Computed values

Crystal  Space group  Theory  V/N [Å^3/atom]  lab value
MnSTe  F-43m  r2SCAN  23.2  -
Sn3Zr  Cmcm  r2SCAN  24.3  -
CuRh5Sc4  P4/mmm  r2SCAN  15.7  -
Ca2Na2NpO6  C2/m  r2SCAN+U  14.9  -
Zr3SiC  Cmcm  r2SCAN  17.3  -
C12H21N2NaS  P-1  r2SCAN+rVV10  8.8  -
As2BaInRb2  Pmc2_1  r2SCAN+rVV10  33.8  -
CsIrK2O4  I4/mmm  r2SCAN  19.8  -
F4KLiSn  P2_1/m  r2SCAN  17.1  -
Cl6Fr2NaTm  Fm-3m  r2SCAN+rVV10  30.1  -
In3Ti13  Amm2  r2SCAN  18.2  -
Cl6Cs2TiTl  P-1  r2SCAN+U+rVV10  31.7  -
AgAl6Ga3  Cmc2_1  r2SCAN  17.6  -
AuCa4Pd3  P4/mmm  r2SCAN  22.1  -
CO7Sc2Si  P-1  r2SCAN  10.1  -
Au4InMg2Sn  R-3m  r2SCAN  19.0  -
Hf3CoB7  Cmcm  r2SCAN  9.6  -
AlHf4N3  P63/mmc  r2SCAN  13.6  -
Cu2GeLa5  I4/mcm  r2SCAN  27.7  -
CoFFeO4P  Cc  r2SCAN+U  11.3  volume = 11.29 Å³/atom (diffraction)
MgZr2  C2/m  r2SCAN  22.9  -
O4Rb2SrTh  P2/m  r2SCAN  19.5  -
CNbTi2  R-3m  r2SCAN  14.4  -
monoclinic double perovskite InNbO6Sr2  -  r2SCAN  13.4  volume = 13.36 Å³/atom (diffraction)
Ag4S5Sb  I4/m  r2SCAN  19.3  -
C2H8Cl2N4NiS2  Cc  r2SCAN+rVV10  12.3  volume = 13.37 Å³/atom (100 K, diffraction)
CoCuHf2Sn2  P3m1  r2SCAN  18.2  -
Mg2Ni4C  I41/amd  r2SCAN  11.6  -
Ni3Y2Zn  Fmmm  r2SCAN  17.7  -
Cl3RbS  P-1  r2SCAN+rVV10  29.2  -
Ni5IrSe12  C2/m  r2SCAN+rVV10  19.1  -
AgF8LiPd2  Cmmm  r2SCAN  13.1  -